DFT results

L10 NiFe (space group No. 123), +0.75% uniaxial strain along [110]
functional: r2SCAN
V/N: 11.2 A^3/atom
measured: unstrained NiFe (P4/mmm): volume 11.49 Å³/atom (diffraction)

HgSnSeTe (space group Amm2)
functional: r2SCAN+rVV10
electronic density of states near the Fermi level (within about 0.2 eV): 0.354 states/eV per atom

S6 Sn1 Zr2 (space group No. 164), -1.2% biaxial strain in the (0001) plane
functional: rev-vdW-DF2
hole eff. mass (directional harmonic avg.): 0.765 m_e
energy relative to the unstrained structure: 3.395 meV atom⁻¹
average in-plane stress (tensile positive): -1.944 GPa

Mo1 Ni3 Pt4 (space group No. 139), at 6 GPa
functional: BLYP
electronic density of states near the Fermi level (within about 0.2 eV): 1.280 states/eV per atom